First-principles data

DFT-PBEsol gives Sc2RuNi [P4/mmm] a calculated energy gap of 0.0 eV.
vdW-DF-C09 predicts that InGa6N7 [R3m] has a calculated energy gap of 0.8 eV.
DFT-HSE06 gives FePd8Cu2 [C2/m] (+2% biaxial strain in the (001) plane, other dimensions held) a calculated energy gap of 0.0 eV.
Experiment gives MgGeO3 (Pbca) an optical gap of 5.68 eV (polycrystal, 295 K, diffuse reflectance). DFT-HSE06 gives MgGeO3 [R-3] (R-3 order with 62% unlike pairs) a calculated energy gap of 3.1 eV.
DFT-HSE06 gives the Nb-Cu-Pt compound Nb16CuPt [Cmmm, no. 65] (+1.6% biaxial strain in the (010) plane) a calculated energy gap of 0.0 eV.
DFT-HSE06 predicts that Ba2TiSnS6 [P4mm] has a calculated energy gap of 0.6 eV.
DFT-HSE06 gives palladium silver selenide (PdAg2Se) [Cmcm, no. 63] a calculated energy gap of 0.0 eV.
DFT-PBEsol gives the Rb-K-Au-Bi compound Rb2KAu3Bi2 [R-3m, no. 166] (+1.5% shear strain between [0001] and [11-20]) a calculated energy gap of 0.9 eV.
TASK predicts that CaGeO3 wollastonite (+2.4% biaxial strain in the (001) plane) has a calculated energy gap of 5.4 eV.
DFT-HSE06 gives cadmium niobium oxide (Cd2Nb2O7) [C2/m, no. 12] a calculated energy gap of 4.9 eV.
HSE06+D3(BJ) predicts that C18Br6 [Fdd2, no. 43] has a calculated energy gap of 2.2 eV.
HSE06+D3(BJ) predicts that TaZrSe2Te2 [P-3m1, no. 164] has a calculated energy gap of 0.0 eV.
DFT (LDA) gives cesium gallium chloride (CsGaCl3) [Pm-3m, no. 221] (started as P1) a calculated energy gap of 0.0 eV.
rev-vdW-DF2 gives C12H36Br2P4Tc [I-42m, no. 121] (at 2 GPa) a calculated energy gap of 0.0 eV.
HSE06+D3(BJ) gives Sb8SeS5Te6 [Pm, no. 6] a calculated energy gap of 0.4 eV.
DFT (LDA) predicts that HfSiCSn [Pmm2] has a calculated energy gap of 0.0 eV.
HSEsol gives Zr2HfCu3 [P4/mmm] a calculated energy gap of 0.0 eV.
WC predicts that the Ir-Pt compound Ir3Pt5 [P4/mmm, no. 123] has a calculated energy gap of 0.0 eV.
DFT-PBEsol predicts that the Co-Au-Sn compound Co2AuSn4 [R-3m, no. 166] (at 5 GPa) has a calculated energy gap of 0.0 eV.
HSE06+D3 gives C10H10O4S2 [P-1] (at 6 GPa) a calculated energy gap of 3.5 eV.
HSE06+D3(BJ) predicts that CS2 [Pa-3, no. 205] has a calculated energy gap of 4.1 eV.
HSE06+D3(BJ) gives InSbSSe2 [P3m1, no. 156] (+0.5% uniaxial strain along [11-20]) a calculated energy gap of 0.8 eV.
DFT-HSE06 predicts that potassium rubidium lithium telluride (KRb3Li4Te4) [I4mm, no. 107] has a calculated energy gap of 3.1 eV.
r2SCAN+D3(BJ) predicts that indium gallium aluminum antimonide (InGa4AlSb6) [Pmm2, no. 25] has a calculated energy gap of 0.5 eV.